First-principles data

When Na2In3Br2Cl3 in Cm is calculated with GGA-PBEsol, the polycrystalline shear wave velocity is 1.278 km s⁻¹ and the Debye characteristic temperature from elastic data is 139.9 K.
When GdOH in P4/nmm, No. 129 is calculated with DD-RSH-CAM, the theoretical energy band gap is 2.93 eV.
We ran optPBE-vdW on black P in Cmce, No. 64 (+1.5% shear strain between [100] and [001]) and found that its energy difference ΔE with respect to the unstrained lattice is 0.753 meV per atom and its shear component of the stress tensor is 0.776 GPa.
When Zn2SiO4-III in Pnma (+0.5% biaxial strain in the (010) plane) is calculated with GGA-PBEsol, the static dielectric constant ε0 is 6.8. When unstrained Zn2SiO4 (R-3) is measured, the static permittivity is 6.6 (polycrystal, millimetre-wave dielectric measurement).
When NaPtAgGe₂ (sodium platinum silver germanide) in I4̄m2, No. 119 is calculated with r²SCAN, the formation energy is -0.21 eV per atom.
When SrPbFeBiO6 in F-43m is calculated with GGA-PBEsol (remark: not the ground state), the theoretical energy band gap is 0.00 eV.
We ran SevenNet-l3i5 (machine-learned potential) on Nb₂Ru₃Al intermetallic in Cmmm, No. 65 (remark: doubtful: it relaxed to a cell whose proportions differ from the given one's by over 8%) and found that its GH is 47.41 GPa, its Young's modulus (Voigt–Reuss–Hill average) is 133.4 GPa, its polycrystalline Poisson's ratio ν (Hill average) is 0.407, its polycrystalline longitudinal sound velocity is 5.682 km s⁻¹, its polycrystalline shear wave velocity is 2.254 km s⁻¹ and its Debye characteristic temperature from elastic data is 306.3 K.
When ordered Sc₀.₂₅In₀.₂₅Al₀.₅N in P4̄m2, No. 115 (at 5 GPa) is calculated with DD-r2SCANH, the theoretical energy band gap is 3.68 eV.
We ran GGA-PBEsol on ordered Si₀.₅Ge₀.₅ in P6₃mc, No. 186 and found that its theoretical energy band gap is 0.43 eV. As measured, Si0.5Ge0.5 (alloy, amorphous) has an optical gap of 1.45 eV (film, hydrogenated a-Si,Ge:H, about 50 at.% Ge, glow discharge, Tauc plot).
We ran r2SCAN+SOC on AuPbAs in P3m1 (on the lattice of AuSbAs) (remark: doubtful) and found that its avg. Fermi velocity vF is 9.413 10⁵ m/s.
When ordered CuS₀.₅Te₀.₅ in P4̄m2, No. 115 (+2.4% biaxial strain in the (100) plane, other dimensions held) is calculated with r²SCAN, the average nearest-neighbor distance is 2.344 Å, the distance from sulfur to the closest atom in its first coordination shell is 2.261 Å and the longest S bond length in the first coordination shell is 2.263 Å.
When ordered Sr₂.₅Ca₀.₅GeO in I4/mmm, No. 139 is calculated with r²SCAN, the volume per atom is 24.9 Å³ per atom.
When In3AlAsSb3 in Amm2 is calculated with MS-PBEl, the volume per atom is 32.4 Å³ per atom.
When GaPO₄ in I4̄, No. 82 (+0.5% uniaxial strain along [110]) is calculated with HSE, the c lattice constant is 7.436 Å, the calculated density is 2.941 g/cc, the average nearest-neighbor distance is 1.575 Å, the distance from gallium to the closest atom in its first coordination shell is 1.819 Å, the longest Ga bond length in the first coordination shell is 1.819 Å and the mean lateral strain ε_lat is -0.074 %. Experimentally, unstrained GaPO4 (α-quartz homeotype, P3121) has a density of 3.57 g/cm³ (single crystal, 298 K).
We ran HSE on BaCO₃ in R3m, No. 160 (+1% biaxial strain in the (0001) plane) and found that its ε⊥ (normal to the (0001) plane) is -1.478 %.
We ran TM on D1a WNi₄ (remark: doubtful: it includes the strain energy of another functional's geometry) and found that its formation energy is -0.09 eV per atom.
When YAuZnIn intermetallic in F4̄3m, No. 216 is calculated with DFT-LDA, the volume per atom is 19.2 Å³ per atom.
We ran rVV10 on ordered TiS₀.₅Se₁.₅ in P1̄, No. 2 and found that its lowest zone-center optical phonon frequency (negative if imaginary) is 28.35 cm^-1.
We ran AM05 on CsNa₂P (cesium sodium phosphide) in Pmmn, No. 59 and found that its formation energy is -0.24 eV per atom.
We ran GGA-PBEsol on rock-salt ZrN in Fm-3m (+3% biaxial strain in the (111) plane) and found that its ρλ figure of merit for basal-plane transport is 7.049 10⁻¹⁶ Ω m², its ρλ product along [001] is 6.864 10⁻¹⁶ Ω m², its energy difference ΔE with respect to the unstrained lattice is 27.21 meV per atom and its mean in-plane stress σ∥ (positive = tensile) is 12.59 GPa.
When ordered Sr₀.₅Ca₀.₅ZnTeO₅ in C2, No. 5 is calculated with SevenNet-0 (machine-learned potential) (remark: doubtful: the cell and its end members may not have kept one structure), the CaZnTeO₅–SrZnTeO₅ mixing energy (C2/c endmembers as reference) is -0.446 meV per atom.
We ran HSE on K₂CdThTe₂S₂ in P2/m, No. 10 and found that its theoretical energy band gap is 1.73 eV.
We ran DFT-LDA on V₂MoTe₆ (vanadium molybdenum telluride) in C2/m, No. 12 (-2.25% uniaxial strain along [010]) and found that its mean density of states in a window of roughly ±0.2 eV centred on EF is 0.516 states/eV per atom, its energy difference ΔE with respect to the unstrained lattice is 4.675 meV per atom and its uniaxial stress (tension positive) is -2.457 GPa.
When MoWB (molybdenum tungsten boride) in Cmcm, No. 63 (on the lattice of NbWB) is calculated with GGA-PBEsol, the EPC constant λ is 0.492 and the electron mean free path (EMFP) at room temperature is 6.031 nm.